With HSE06, we obtain for ordered Sn0.4Ge0.6S0.4Se0.6 (R3m, #160) a calculated Eg^dir of 0.566 eV.
Calculations on Sr2Mn2OSe2F2 (I4/mmm, #139) (AFM, alternating (101) planes) with HSE06 yield a magnetization M of 0.00 μB/atom.
With GAM, we obtain for Ru7Ga3 (C2/m) (remark: doubtful: it includes the strain energy of another functional's geometry) a formation energy of -0.20 eV atom⁻¹.
With r²SCAN, we obtain for Zr2FeGaC (P4/mmm, #123) (remark: not the ground state) a cell volume per atom of 15.8 A^3/atom.
With PBEsol, we obtain for LuZrFeGe2 (C2/m, #12) a formation energy of -0.73 eV atom⁻¹.
Calculations on AuS (P63/mmc) with rev-vdW-DF2 yield a cell volume per atom of 18.9 A^3/atom.
With PET-MAD-S 1.6 (machine-learned potential), we obtain for Ba2Cu2BiAs (P-6m2, #187) (ordering with P-6m2 symmetry, 50% of pairs unlike) a formation energy of -0.79 eV atom⁻¹.
Calculations on NaAc2FeO6 (Fm-3m, #225) with optB88-vdW (remark: not the ground state) yield a magnetization M of 0.30 μB/atom.
With PBEsol, we obtain for ReNiSn (F-43m, #216) a compression modulus of 175 GPa.
With r²SCAN, we obtain for cubic BaSnO3 (pressure: 2 GPa) a cell volume per atom of 14.0 A^3/atom. Measurements on BaSnO3 (Pm-3m) at ambient pressure find a volume of 13.87 Å³/atom (diffraction).
Calculations on C3H7PO2 (P-1, #2) with DD-PBE0 yield a calculated Eg^dir of 7.912 eV.
With r²SCAN, we obtain for M-Nb2O5 (-2% [110] uniaxial strain) an effective mass of electrons of 0.54 m_e. Experimentally, Nb2O5 (α) has an electron mass of 4 m_e (oxygen-deficient, n-type, Seebeck effect).